Computed values

| Formula | Symmetry | Case | experiment | Theory | Remark | Result |
|---|---|---|---|---|---|---|
| Nb1 O14 Ta1 Y6 | C2, no. 5 | - | - | DFT-PBEsol | - | longitudinal acoustic velocity (polycrystalline average) 6.563 km s⁻¹; S-wave velocity of the polycrystalline material 3.728 km s⁻¹; elastic Debye temperature θ$_{D}$ 523.5 K |
| As3 Bi1 S6 | P2$_{1}$/m, no. 11 | two-dimensional structure, 1 layer | - | optB86b-vdW | - | VBM depth below vacuum 5.42 eV |
| ScMnRh2 | Fm-3m | (110) surface, 6.5 Å film | - | hybrid DFT (HSE06) | - | magnetization M 1.24 μB/atom |
| Ge1 Si5(010) surface | P2$_{1}$/m, no. 11 | 7.7 Å film, hydrogen-capped | - | hybrid DFT (HSE06) | - | theoretical bandgap energy 1.82 eV |
| Pb2 Se3 Sr1 | Immm, no. 71 | - | - | DFT (r2SCAN) | doubtful | electron effective mass m* 0.22 m0 |
| La2 N2 Ni1 | I4/mmm, no. 139 | - | - | PBEsol+DMFT | - | long-time d-shell moment in the paramagnet (maximum over sites) 0.000 Bohr magnetons; maximum short-time (τ = 0) d-shell moment 0.871 Bohr magnetons |
| Zr3TaSe8 | - | neutral Zr vacancy (site 2 of 2) in a sheet, 36-atom cell, from the pure elements | - | DFT-PBEsol | - | energy of formation 6.16 eV |
| Mg1 Rh2 Ta1 | I4/mmm, no. 139 | neutral Rh vacancy ($\mathrm{V_{Rh}}$), 32-atom cell, from the pure elements | - | DFT (r2SCAN) | - | energy of formation 2.68 eV |
| Ba1 K4 O12 U3 | Im$\bar{3}$m, no. 229 | Nb replacing U ($\mathrm{Nb_{U}}$), 1 in 6 | - | DFT-PBEsol | doubtful | net spin magnetisation per cell 1 Bohr magnetons |
| Co2HfSi2 | I4/mmm | Na substituting for Hf, 1 in 5 | - | DFT-PBEsol | - | mean density of states in a window of roughly ±0.4 eV centred on E$_{F}$ 0.514 states/eV per atom |
| Cu3 La2 Si1(10$\bar{1}$0) surface | P6$_{3}$/mmc, no. 194 | 14.3 Å film | - | r2SCAN+rVV10 | - | mean density of states in a window of roughly ±0.2 eV centred on E$_{F}$ 0.535 states/eV per atom |
| yttrium orthoaluminate (YAlO$_{3}$) | Pmc2$_{1}$, no. 26 | - | YAlO3 (P63/mmc): volume = 12.34 Å³/atom (diffraction) | DFT-PBEsol | - | volume 10.8 Å³ per atom |
| BaHfSe3 | Cmcm | - | - | DFT (LDA) | doubtful: it includes the strain energy of another functional's geometry | formation energy from the elements -1.57 eV atom⁻¹ |
| Ga2 Se5 | C2/m, no. 12 | two-dimensional structure, 1 layer | - | HSE06+D3 | - | cleaving energy 0.19 J m-2 |
| Mn1 O6 Sr1 Te1 | P312, no. 149 | - | - | BEEF-vdW | - | electron effective mass m* 1.14 m0 |
| In1 Ir2 Zr1(100) surface | I4/mmm, no. 139 | 8.6 Å film | - | hybrid DFT (HSE06) | - | theoretical bandgap energy 0.00 eV |
| V12NiSi3 | Pmmm | neutral Si vacancy (site 2 of 2), 32-atom cell | - | DFT (r2SCAN) | - | average nearest-neighbor outward relaxation at the defect site 0.044 angstrom; largest host-atom relaxation distance 0.104 angstrom |
| Mg5 Pd1(110) surface | P4/mmm, no. 123 | 9.1 Å film | - | hybrid DFT (HSE06) | - | theoretical bandgap energy 0.00 eV |
| Ca2 Pd1 Si3 Zn4 | P$\bar{4}$m2, no. 115 | In replacing Zn ($\mathrm{In_{Zn}}$) (site 1 of 3), 1 in 12 | - | DFT (r2SCAN) | - | substitution energy E$_{sub}$ 0.71 eV |
| Cr9Ru4 | R-3m | - | - | HISS | - | mean density of states in a window of roughly ±0.4 eV centred on E$_{F}$ 0.430 states/eV per atom |
| SbTeBr | P3m1 | - | - | r2SCAN+D3(BJ) | - | length of lattice vector a 4.186 angstrom; length of lattice vector c 6.671 angstrom |
| gallium(II) sulfide (GaS) | R$\bar{3}$m, no. 166 | Ti replacing Ga ($\mathrm{Ti_{Ga}}$), 1 in 14 | - | r2SCAN+D3(BJ) | - | substitution energy E$_{sub}$ 0.36 eV |
| Heusler ScPd$_{2}$Ga | - | Pb replacing Ga ($\mathrm{Pb_{Ga}}$), 25% Pb | - | HISS | - | mean density of states in a window of roughly ±0.4 eV centred on E$_{F}$ 0.355 states/eV per atom |
| Al6 Rh1 Zn2(10$\bar{1}$0) surface | P$\bar{6}$2m, no. 189 | 12.3 Å film | - | DFT (r2SCAN) | - | mean NN distance 2.587 angstrom; distance between the top and bottom atomic planes of the slab 10.71 angstrom; minimum atomic pair distance r$_{min}$ 2.534 angstrom |
| ordered MoS$_{1.5}$Te$_{0.5}$ | Pmm2, no. 25 | Fe replacing Mo ($\mathrm{Fe_{Mo}}$) (site 4 of 4), 1 in 8 | - | PBEsol+SOC | - | largest local spin magnetic moment μ$_{spin}$ 1.926 Bohr magnetons; largest magnitude of the atomic orbital moment μ$_{L}$ 0.013 Bohr magnetons |
| tantalum disulfide (TaS$_{2}$) | R$\bar{3}$m, no. 166 | Sc replacing Ta ($\mathrm{Sc_{Ta}}$), 1 in 8 | - | PET-OMat-S (machine-learned potential) | doubtful: it includes the strain energy of another functional's geometry | substitution energy E$_{sub}$ -1.62 eV |
| Pt5 Rh3 | I4/mmm, no. 139 | neutral Pt vacancy ($\mathrm{V_{Pt}}$) (next to 6 Pt and 6 Rh), 32-atom cell | - | hybrid DFT (HSE06) | - | mean density of states in a window of roughly ±0.4 eV centred on E$_{F}$ 1.072 states/eV per atom |
| Au2 S3 Se1 Sn1 Sr1 | P1, no. 1 | - | - | PET-MAD-S 1.6 (machine-learned potential) | - | shear modulus (VRH average) 8.77 GPa; modulus of elasticity (Hill average) 23.56 GPa; maximum zone-centre vibrational frequency of the computational cell 339.3 cm⁻¹; VRH Poisson's ratio 0.344; longitudinal acoustic velocity (polycrystalline average) 2.470 km s⁻¹; S-wave velocity of the polycrystalline material 1.206 km s⁻¹ |
| Mo1 Si4 Ti1(100) surface | C2/m, no. 12 | 13.5 Å film | - | hybrid DFT (HSE06) | - | work function 4.51 eV |
| Br2 Cl1 Zr1 | Cmcm, no. 63 | - | - | vdW-DF2 | - | volume 31.6 Å³ per atom |
| TiMnTe4 | P-3m1 | neutral Mn vacancy, 24-atom cell | - | DFT (r2SCAN) | - | mean density of states in a window of roughly ±0.4 eV centred on E$_{F}$ 0.509 states/eV per atom; spin polarization near E$_{F}$ 16.30 %; net spin magnetisation per cell 6.51 Bohr magnetons; largest local spin magnetic moment μ$_{spin}$ 3.385 Bohr magnetons |
| La2Ir3Ni | R-3m | - | - | SevenNet-l3i5 (machine-learned potential) | - | bulk modulus B 149 GPa |